DFT results

1. ScAl3N4 [Cm]: GGA-PBEsol (remark: without LO-TO splitting) highest Γ-point phonon frequency 733 cm^-1
2. WC-type MoP, biaxial ε∥ = -3%, (10-10) plane: revPBE (remark: without LO-TO splitting) highest Γ-point phonon frequency 421 cm^-1 [experimental value: unstrained MoP (P-6m2): highest zone-centre phonon = 409 cm⁻¹ (single crystal, Raman at room temperature)]
3. alpha-PtO2 [P63mc], uniaxial strain ε = -1% along [1-100]: PBE+D3(BJ) lattice parameter a 3.123 angstrom, c 8.477 angstrom, density 10.46 g/cm3, average nearest-neighbor distance 2.039 angstrom, shortest Pt–neighbor distance in the first coordination shell 2.039 angstrom, maximum distance from Pt to its first-shell neighbors 2.045 angstrom [experimental value: unstrained PtO2 (P-3m1): density = 10.2 g/cm³; unstrained PtO2 (P63mc): a = 3.1, c = 8.32 Å (powder)]
4. triclinic CaH4As2O8 [P-1]: GGA-PBEsol (remark: doubtful: it includes the strain energy of another functional's geometry) E_f -1.5 eV/atom
5. orthorhombic KV2O5 [Pmmn]: r²SCAN calculated band gap 0.6 eV
6. L12 TiZn3 [Pm-3m]: GGA-PBE average DOS within approximately ±0.2 eV of the Fermi level 0.817 states/eV per atom, average vF 3.468 10⁵ m/s, shear modulus (VRH average) 42.57 GPa, Hill-averaged Young's modulus 111.7 GPa, c11 123.6 GPa, c12 86.97 GPa
7. trigonal ordered Cd0.5Hg0.5S0.75Se0.25 [P3m1], biaxial ε∥ = -2%, (10-10) plane: PET-OMat-S (machine-learned potential) min. optical phonon freq. at Γ (imag. as negative) 22.29 cm^-1
8. ScAlN2 [P4/mmm], +1% uniaxial strain along [100]: RPBE strain energy 1.173 meV per atom, tension-positive uniaxial stress 3.820 GPa